Calculations on hexagonal Cu2Cd5 [P6_3/mmc, No. 194] (+0.75% uniaxial strain along [0001]) with PBE+D3(BJ) yield an atomic volume of 18.0 Å³/atom.
With PET-OMat-S (machine-learned potential), we obtain for monoclinic CrMoB8 [C2/m, No. 12] a frequency of the lowest Γ-point optical mode (negative values denote imaginary frequencies) of 228.2 cm^-1.
With MACE-MPA-0 (machine-learned potential), we obtain for SiGeS4 [P21] a VRH shear modulus G of 14.13 GPa, an isotropic Young's modulus in the Voigt–Reuss–Hill (VRH) scheme of 35.64 GPa, a Poisson's ratio from the Hill-averaged bulk and shear moduli of 0.261, a longitudinal sound velocity v_l (polycrystalline) of 4.159 km s⁻¹, a v_t (polycrystal) of 2.364 km s⁻¹ and a Debye temperature from elastic constants of 267.4 K.
With DFT-LDA, we obtain for rhombohedral HfPd4AuZn2 [R-3m, No. 166] a density of states N(E) averaged over approximately E_F ± 0.2 eV of 0.499 states/eV per atom.
Calculations on tetragonal SrZnVO4 [I4mm, No. 107] with PET-OMat-S (machine-learned potential) yield an atomic volume of 13.0 Å³/atom.
Calculations on tetragonal NaZnP [P4/nmm, No. 129] with DFT (PBE) yield an atomic volume of 19.0 Å³/atom.
With DFT-LDA, we obtain for orthorhombic MgAg2 [Immm, No. 71] an atomic volume of 16.6 Å³/atom.
Calculations on NiAs-type magnesium telluride [P6_3/mmc, No. 194] with DFT (PBEsol) (remark: without LO-TO splitting) yield a highest Γ-point phonon frequency of 306 cm^-1.
With DFT (r2SCAN), we obtain for monoclinic Sc3In3AlN7 [Cm, No. 8] (+3% biaxial strain in the (001) plane) a mean in-plane stress (negative in compression) of 11.92 GPa.
With LDA (VWN), we obtain for monoclinic Na2LaYO4 [C2/m, No. 12] (-1% uniaxial strain along [100]) a directionally averaged hole effective mass (harmonic mean) of 1.462 m₀.
Calculations on wurtzite AlP [P63mc] (at 1.5 GPa) with GW (G0W0@LDA) yield a calculated bandgap energy of 2.78 eV. In experiments on AlP (zincblende, F-43m) at ambient pressure, the band gap is 2.45 eV (298 K, indirect).
Calculations on monoclinic LiCo2GaO4 [C2/m, No. 12] (+3% biaxial strain in the (001) plane, other dimensions held) with DFT (PBEsol) yield a ΔE vs. the undeformed cell of 14.15 meV per atom and a mean in-plane stress (negative in compression) of 7.579 GPa.
Calculations on triclinic Sr2Mn2Ni5F18 [P-1, No. 2] with DFT (r2SCAN) yield a net magnetic moment μ of 0.15 μB per atom.
Calculations on cubic Ti3InN4 [Pm-3m, No. 221] (on the lattice of Hf3InN4) with DFT-LDA yield a net magnetic moment μ of 0.00 μB per atom.
Calculations on monoclinic HfO2 [P21/c] with SevenNet-0+D3(BJ) (machine-learned potential) yield an atomic volume of 11.4 Å³/atom. Experimentally, HfO2 (P21/c) has a volume of 11.53 Å³/atom (diffraction).
Calculations on elemental silicon with hybrid DFT (HSE06) yield a calculated E_g (direct) of 3.318 eV. Measurements on it find a smallest direct gap of 3.4 eV (300 K).